Simulation summary

r2SCAN predicts that brookite (TiO2) has a lattice constant a of 5.152 Å, a lattice constant b of 9.193 Å, a lattice constant c of 5.458 Å, a density of 4.104 g/cm³, a mean distance to the nearest neighbour of 1.889 Å and a shortest distance from O to its first shell of neighbours of 1.872 Å. In the lab, it shows a = 9.19 Å (oP24, on the paper's own axes) and a density of 4.133 g/cm³ (brookite).
PBEsol+D3(BJ) gives CaAg2Al (P63/mmc) (remark: doubtful: it includes the strain energy of another functional's geometry) a formation energy of -0.2 eV per atom.
mTASK predicts that rh-In2O3 has a calculated band gap of 2.7 eV. When In2O3 (R-3c) is measured, the optical gap is 3.7 eV (corundum (α)).
MACE-MPA-0 (machine-learned potential) gives ordered Cd0.8Zn0.2O (R3m) an elastic constant C44 of 15.07 GPa, a Poisson's ratio (Hill average) of 0.405, a longitudinal speed of sound in a polycrystal of 4.389 km/s, a transverse speed of sound in a polycrystal of 1.754 km/s and an elastic Debye temperature of 234.4 K.
SevenNet-0+D3(BJ) (machine-learned potential) gives Li2MgCl2Br2 (Cmmm) a bulk modulus of 34 GPa.
vdW-DF3-opt1 predicts that MgCd4STe4 (I-4m2) has a volume of 32 Å³ per atom.
PBEsol predicts that InAt (Fm-3m) has a hole mass (harmonic mean over directions) of 0.131 m_e, a shear modulus (Hill average) of 7.75 GPa, a Young's modulus (Hill average) of 20.34 GPa, an elastic constant C11 of 48.93 GPa and an elastic constant C12 of 2.64 GPa.
HSE06 predicts that Mn6GaGe (P4/mmm) has a density of states within about 0.2 eV of the Fermi level of 0.348 states/eV per atom, a spin polarisation near the Fermi level of 19.93 % and a largest spin moment on one atom of 4.533 μB.
PBEsol gives CoZn13 (C2/m) a density of states within about 0.4 eV of the Fermi level of 0.228 states/eV per atom.
r2SCAN+rVV10 predicts that a sheet of SnGeBi4Se8 (remark: doubtful) has an electron affinity of 5.7 eV.
r2SCAN gives ZrPd5Ag2 (I4/mmm) a lattice constant a of 4.071 Å, a lattice constant c of 15.55 Å, a density of 10.81 g/cm³ and a mean distance to the nearest neighbour of 2.797 Å.
GW (G₀W₀@PBE) gives Ca2AsI (P3m1) (+1.12% shear strain between [0001] and [1-100]) a calculated smallest direct gap of 2.967 eV.
evGW0@r2SCAN predicts that dolomite (CaMgC2O6) has a calculated band gap of 9.2 eV.
PET-MAD-S 1.6 (machine-learned potential) predicts that Ga3AlP3As (Pmm2) has a bulk modulus of 75 GPa.
r2SCAN gives Cs2TiCl4IBr (I4mm) a volume of 34 Å³ per atom.
r2SCAN predicts that Mg2Cd3Se4Te (Imm2) has a mean electron effective mass of 0.15 electron masses.
Hartree-Fock+SOC predicts that TaP (I41md) (+2% uniaxial strain along [001], other dimensions held) has an energy relative to the unstrained cell of 8.000 meV/atom and a uniaxial stress, positive in tension of 8.861 GPa.
vdW-DF2 gives Mn3NbZn8 (P3m1) (at 5 GPa) a density of states within about 0.4 eV of the Fermi level of 0.619 states/eV per atom and a spin polarisation near the Fermi level of -38.85 %.
TPSS predicts that Sc4AsTe4 (C2/m) has a density of states within about 0.2 eV of the Fermi level of 0.333 states/eV per atom.
MACE-MPA-0 (machine-learned potential) gives Y2SiO5 (Pnma) a formation energy of -3.4 eV per atom. Experimentally, Y2SiO5 (C2/c) has a formation enthalpy of -2868 kJ/mol, or -3.716 eV/atom (high-temperature drop solution calorimetry).
PET-OMat-S (machine-learned potential) predicts that Na2PbI4 (Imma) (Imma order with 62% unlike pairs) has a transverse speed of sound in a polycrystal of 1.409 km/s and an elastic Debye temperature of 136.3 K.
PET-OMAD-S (machine-learned potential) gives Au5Zn4Al (P4/mmm) a bulk modulus of 127 GPa.
r2SCAN+D3(BJ) predicts that C6H8As2 (P21/c) (at 8 GPa) has a longest distance from H to its first shell of neighbours of 1.088 Å and a change in volume of -23.83 %.
LDA gives GaMnIr2 (P4/mmm) (spins parallel) (remark: doubtful: the average over energy may be far from the value at the Fermi level itself, and can even change the other way) a spin polarisation near the Fermi level of 62.82 %.